Simulation summary

Task: estimate the HSE06 hybrid DFT result for ScPtRhIn (space group F$\bar{4}$3m).
Answer: enthalpy of formation -1.1 eV/atom

Q: What does DFT (PBEsol) give for V$_{2}$Cu$_{5}$Pd (space group C222) (remark: not the ground state)?
A: The enthalpy of formation is 0.1 eV/atom.

Task: estimate the DFT (PBEsol) result for scheelite-type YVO4 (space group I41/a).
Answer: lowest ω$_{opt}$(Γ) (< 0 if imaginary) 148.3 cm⁻¹, lattice thermal conductivity (κ$_{xx}$ + κ$_{yy}$ + κ$_{zz}$)/3 at 300 K 6.523 W m-1 K-1, κ$_{ph}$(300 K) perpendicular to the c axis 6.949 W m-1 K-1, phonon thermal conductivity along the c-axis at 300 K 5.670 W m-1 K-1 and average κ$_{L}$ at 300 K (isotopically pure) 6.526 W m-1 K-1
Measurements on YVO4 (I41/amd) find a thermal conductivity of 8.9 W/(m K) (in the basal plane, 295 K, quasi-one-dimensional flash method) and a thermal conductivity of 12.1 W/(m K) (along c, 295 K, quasi-one-dimensional flash method). Measurements on YVO4 (zircon, I41/amd) find a thermal conductivity of 9.6 W/(m K) (single crystal, along a, 300 K, undoped).

Task: estimate the r2SCAN+D3(BJ)-ATM result for Li$_{2}$LaInO$_{4}$ (space group I$\bar{4}$2m).
Answer: lowest ω$_{opt}$(Γ) (< 0 if imaginary) 158.0 cm⁻¹, average high-frequency dielectric constant 4.017, orientationally averaged refractive index in the long-wavelength limit 2.004 and n$_{e}$ − n$_{o}$ 0.014

Q: What does rVV10 give for Si3Te4 (space group R-3m)?
A: The V/N is 27 Å³ per atom.

Q: What does HSE06+BSE give for HfSn$_{2}$GeO$_{8}$ (space group Immm)?
A: The 589 nm refractive index with excitonic contributions included is 2.054.

Q: What does DFT (PBEsol) give for ordered CuIn$_{0.5}$Ga$_{0.5}$Te$_{2}$ (space group I$\bar{4}$2m)?
A: The shear modulus (VRH average) is 22.84 GPa, the isotropic Young's modulus in the Voigt–Reuss–Hill (VRH) scheme is 59.99 GPa, the c$_{11}$ is 72.77 GPa, the c$_{12}$ is 43.55 GPa, the c$_{13}$ is 43.91 GPa and the c$_{33}$ is 72.73 GPa.

Q: What does r2SCAN meta-GGA give for BeHg$_{3}$SeTe$_{3}$ (space group R3m)?
A: The enthalpy of formation is -0.2 eV/atom.